First-principles data

- NbP (space group I41md), (001) biaxial strain, ε = +1%: MS2 V/N 16.0 Å³/atom
- YGa2 (space group P6/mmm): PET-OMat-S (machine-learned potential) V/N 21.1 Å³/atom; vs experiment: volume 21.10 Å³/atom (diffraction)
- Sn2RuTaO6 (space group Pmm2): MACE-MPA-0 (machine-learned potential) V/N 13.6 Å³/atom
- Pt3SSe5 (space group P3m1): rev-vdW-DF2 V/N 20.1 Å³/atom
- ZnCdTe2 (space group P-4m2), +3.6% biaxial strain in the (001) plane: r2SCAN V/N 32.3 Å³/atom
- NaLiNb2O6 (space group R3), at 2 GPa: PET-MAD-S 1.6 (machine-learned potential) V/N 11.2 Å³/atom
- TiWVC2 (space group R3m), (0001) biaxial strain, ε = +2.4%: PBEsol V/N 11.3 Å³/atom
- V2CN (space group P4/mmm): PBE V/N 8.9 Å³/atom
- rock-salt ScSb: PET-OMat-S (machine-learned potential) V/N 25.6 Å³/atom; vs experiment: volume 25.05 Å³/atom (diffraction)
- HfWCSi (space group R3m), +2% uniaxial deformation along [1-100]: PBEsol V/N 14.1 Å³/atom
- cubic perovskite CaTiO3: PW91 V/N 11.7 Å³/atom; vs experiment: CaTiO3 (Pnma): volume 11.18 Å³/atom (diffraction)
- Hg2AuBi (space group F-43m): PET-OMat-S (machine-learned potential) V/N 24.6 Å³/atom
- Cd2SnMgO4 (space group Pmm2), +0.8% biaxial strain in the (001) plane: PET-MAD-S 1.6 (machine-learned potential) V/N 15.6 Å³/atom
- ordered In0.6Ga0.4 (space group C2/m): PBE V/N 23.9 Å³/atom
- SbO2 (space group I41/amd): PBE V/N 16.7 Å³/atom; vs experiment: SbO2 (Pna21): volume 12.90 Å³/atom (diffraction)
- TiSi3O8 (space group P3m1), -1.2% uniaxial strain along [1-100]: rigid-ion Morse (force field) V/N 17.5 Å³/atom